{"formula": "NbPtTl intermetallic", "sg": "F-43m", "xc": "GGA-PBEsol", "remark": "without LO-TO splitting", "highest optical phonon frequency at Γ [cm-1]": 180}
{"formula": "Cs2KCo3Se6", "sg": "C2/m", "case": "+1.2% biaxial strain in the (100) plane", "xc": "GGA-PBEsol", "remark": "without LO-TO splitting", "highest optical phonon frequency at Γ [cm-1]": 266}
{"formula": "VRuIrPt intermetallic", "sg": "Pmmm", "case": "on the lattice of VFeIrPt", "xc": "r²SCAN", "remark": "without LO-TO splitting", "highest optical phonon frequency at Γ [cm-1]": 249}
{"formula": "sodium lanthanum oxide", "sg": "R3m", "xc": "GGA-PBEsol", "remark": "without LO-TO splitting", "highest optical phonon frequency at Γ [cm-1]": 420}
{"formula": "SrLiCu2 intermetallic", "sg": "R-3m", "xc": "MACE-MPA-0 (machine-learned potential)", "remark": "without LO-TO splitting", "highest optical phonon frequency at Γ [cm-1]": 385}
{"formula": "CN", "sg": "Pnnm", "xc": "HSE", "remark": "without LO-TO splitting", "highest optical phonon frequency at Γ [cm-1]": 1401, "measured": "CN (Pbca): highest zone-centre phonon 2340 cm⁻¹ (20 K, Raman spectroscopy)"}
{"formula": "titanium hafnium oxide (TiHf2O6)", "sg": "P-31m", "xc": "GGA-PBEsol", "remark": "without LO-TO splitting", "highest optical phonon frequency at Γ [cm-1]": 733}
{"formula": "In2Al2NSb3", "sg": "Pmm2", "xc": "PET-OMat-S (machine-learned potential)", "remark": "without LO-TO splitting", "highest optical phonon frequency at Γ [cm-1]": 350}
{"formula": "TaMnIrAl intermetallic", "sg": "F-43m", "case": "+1.5% uniaxial strain along [111]", "xc": "optPBE-vdW", "remark": "without LO-TO splitting", "highest optical phonon frequency at Γ [cm-1]": 301}
{"formula": "H3F2", "sg": "P1", "case": "at 6 GPa", "xc": "PET-OMAD-S+D3(BJ) (machine-learned potential)", "remark": "without LO-TO splitting", "highest optical phonon frequency at Γ [cm-1]": 4187}
{"formula": "CaYSbS", "sg": "R3m", "xc": "PET-OMAD-S (machine-learned potential)", "remark": "without LO-TO splitting", "highest optical phonon frequency at Γ [cm-1]": 221}
{"formula": "Ti2W3", "sg": "R-3m", "case": "+3% biaxial strain in the (0001) plane", "xc": "GGA-PBEsol", "remark": "without LO-TO splitting", "highest optical phonon frequency at Γ [cm-1]": 266}
{"formula": "CoPt3 intermetallic", "sg": "C2/m", "xc": "HSE12s", "remark": "without LO-TO splitting", "highest optical phonon frequency at Γ [cm-1]": 214}
{"formula": "Sc3Te2Se", "sg": "P-3m1", "case": "-1.5% uniaxial strain along [0001]", "xc": "HSE", "remark": "without LO-TO splitting", "highest optical phonon frequency at Γ [cm-1]": 248}
{"formula": "CaLa2Zn intermetallic", "sg": "P4/mmm", "case": "+0.8% biaxial strain in the (100) plane", "xc": "PET-OMat-S (machine-learned potential)", "remark": "without LO-TO splitting", "highest optical phonon frequency at Γ [cm-1]": 133}
{"formula": "CdZnSi2As4", "sg": "I-4", "case": "+2% biaxial strain in the (100) plane, other dimensions held", "xc": "PET-MAD-S 1.6 (machine-learned potential)", "remark": "without LO-TO splitting", "highest optical phonon frequency at Γ [cm-1]": 366}
{"formula": "Zr2N2S", "sg": "P-3m1", "xc": "r²SCAN", "remark": "without LO-TO splitting", "highest optical phonon frequency at Γ [cm-1]": 590}
{"formula": "strontium scandium bismuth oxide (Sr2ScBiO6)", "sg": "I4/m", "xc": "r²SCAN", "remark": "without LO-TO splitting", "highest optical phonon frequency at Γ [cm-1]": 723}
{"formula": "sodium thallium aluminum fluoride (NaTl2AlF6)", "sg": "Fm-3m", "xc": "HSE", "remark": "without LO-TO splitting", "highest optical phonon frequency at Γ [cm-1]": 540}
{"formula": "SrLaCu2As2", "sg": "P-3m1", "xc": "PET-OMat-S (machine-learned potential)", "remark": "without LO-TO splitting", "highest optical phonon frequency at Γ [cm-1]": 216}
{"formula": "Ga4PAs2Sb", "sg": "R3m", "xc": "PET-OMat-S (machine-learned potential)", "remark": "without LO-TO splitting", "highest optical phonon frequency at Γ [cm-1]": 336}
{"formula": "AgRu7 intermetallic", "sg": "P4/mmm", "case": "on the lattice of AgCu7", "xc": "r²SCAN", "remark": "without LO-TO splitting", "highest optical phonon frequency at Γ [cm-1]": 329}
{"formula": "WAl5 intermetallic", "sg": "R32", "case": "+2.4% uniaxial strain along [1-100]", "xc": "HISS", "remark": "without LO-TO splitting", "highest optical phonon frequency at Γ [cm-1]": 421}
{"formula": "Hf2AlC MAX phase", "sg": "P6_3/mmc", "xc": "HSE", "remark": "without LO-TO splitting", "highest optical phonon frequency at Γ [cm-1]": 616}